DFT results

2H-NbTe2 by rev-vdW-DF2 => volume per atom 26.9 Å3/atom [measured: NbTe2 (C2/m): volume = 26.20 Å³/atom (diffraction)]
AlSb (Pm-3m) by LDA => volume per atom 21.2 Å3/atom [measured: AlSb (F-43m): volume = 28.86 Å³/atom (diffraction)]
rutile SnO2 (P42/mnm), +1.5% uniaxial strain along [100] by r2SCAN => volume per atom 12.2 Å3/atom [measured: unstrained SnO2 (P42/mnm): volume = 11.92 Å³/atom (diffraction)]
Co3 Fe4 Ni1 (Cmmm) by MACE-MPA-0 (machine-learned potential) => volume per atom 11.7 Å3/atom
Fe (I4/mmm), uniaxial strain ε = +1.2% along [001] by PBE => volume per atom 10.9 Å3/atom [measured: unstrained Fe (Im-3m): volume = 11.64 Å³/atom (10 K, diffraction)]
Li2 Nb1 O6 Ta1 (C2), (100)-plane biaxial strain: +1% by PBEsol => volume per atom 12.1 Å3/atom
α-Ti by CHGNet 0.3.0 (machine-learned potential) => volume per atom 17.4 Å3/atom [measured: volume = 17.66 Å³/atom (diffraction)]
Co3O4 (Fd-3m), +3% biaxial strain in the (001) plane by PBE (remark: doubtful) => volume per atom 9.3 Å3/atom [measured: unstrained Co3O4 (Fd-3m): volume = 9.37 Å³/atom (diffraction)]
Ba1 F6 Ga1 Li1 (P-31c) by SevenNet-0+D3(BJ) (machine-learned potential) => volume per atom 14.9 Å3/atom
LiMg6InO8 (P4/mmm) by PET-OMat-S+D3(BJ) (machine-learned potential) => volume per atom 9.8 Å3/atom
Bi2 I1 Te1 (R-3m), (0001)-plane biaxial strain: -3.6% by PBE+D3(BJ) => volume per atom 35.6 Å3/atom
Al1 Lu1 Sn1 (Imma) by PBE => volume per atom 22.7 Å3/atom
Cr2GaC MAX phase (P63/mmc), uniaxial strain ε = +3% along [1-100] by MACE-MPA-0 (machine-learned potential) => volume per atom 11.4 Å3/atom
MgCdZnS3 (P3m1) by PBEsol+D3 => volume per atom 21.9 Å3/atom
CsCl-type LaHg by MACE-MPA-0 (machine-learned potential) => volume per atom 30.1 Å3/atom [measured: volume = 28.25 Å³/atom (diffraction)]
Al4 Mo3 Ni2 (C222) by SevenNet-l3i5 (machine-learned potential) => volume per atom 14.3 Å3/atom
Rh, under an applied pressure of 15 GPa by WC => volume per atom 13.0 Å3/atom [measured: Rh (Fm-3m) at ambient pressure: volume = 13.75 Å³/atom (diffraction)]
Ge1 N8 Sn5 (I-4) by PET-OMat-S (machine-learned potential) => volume per atom 14.7 Å3/atom
S2 Ti1 (P-3m1), (0001)-plane biaxial strain: -1.5% by PBE+D3(BJ) => volume per atom 17.5 Å3/atom [measured: unstrained S2 Ti1 (P-3m1): volume = 18.96 Å³/atom (diffraction)]
Mn4 O3 S3 (R32), (0001)-plane biaxial strain: -1.5% by PBE => volume per atom 12.9 Å3/atom
CuCo4Ni3 (P-4m2) by PBEsol => volume per atom 10.5 Å3/atom
Ca2 O4 Pb1 (Pbam) by r2SCAN+D3(BJ) => volume per atom 13.7 Å3/atom [measured: volume = 13.73 Å³/atom (diffraction)]
Ge9 Sn1 (Imm2), under an applied pressure of 2 GPa by PBEsol => volume per atom 23.3 Å3/atom
Pr1 Sb3 V1 (Pbcm) by PBE => volume per atom 25.5 Å3/atom